Task: estimate the rVV10 result for C8H12O4 (P-1, no. 2) (at a pressure of 8 GPa) (remark: without LO-TO splitting).
Answer: top zone-centre optical mode 3445 cm^-1

Task: estimate the DFT-PBEsol result for HfV3Al2C2 (hafnium vanadium aluminum carbide) (P3m1, no. 156).
Answer: density of states N(E) averaged over approximately EF ± 0.2 eV 0.513 states/eV per atom

Task: estimate the MACE-MPA-0 (machine-learned potential) result for intermetallic InAg2SnBi (C2/m, no. 12).
Answer: formation energy from the elements 0.03 eV per atom

Q: What does r²SCAN+D3(BJ) give for C6H14Cl4CoP2 (P21/c, no. 14)?
A: The largest local magnetic moment (spin contribution) is 2.534 μ_B.

In experiments on unstrained CF4 (C2/c), the volume is 13.28 Å³/atom (diffraction).
Q: What does r²SCAN+D3(BJ) give for alpha-CF4 (C2/c) (+0.5% biaxial strain in the (001) plane)?
A: The volume is 12.7 Å³ per atom.

Q: What does rVV10 give for C22H12S4 (P-1, no. 2) (at a pressure of 3 GPa) (remark: doubtful: the cell isn't fully relaxed)?
A: The electron band mass is 2.67 m₀.

Task: estimate the PET-OMat-S+D3(BJ) (machine-learned potential) result for In4Te3 (indium telluride) (Pnnm, no. 58) ((100) biaxial strain, ε = -1.5%).
Answer: E_strained − E_unstrained 2.931 meV/atom and average of the two in-plane principal stresses (tension taken as positive) -1.020 GPa

Task: estimate the PET-MAD-S 1.6 (machine-learned potential) result for intermetallic ZrTi2Mo (P4/mmm, no. 123).
Answer: volume 18.3 Å³ per atom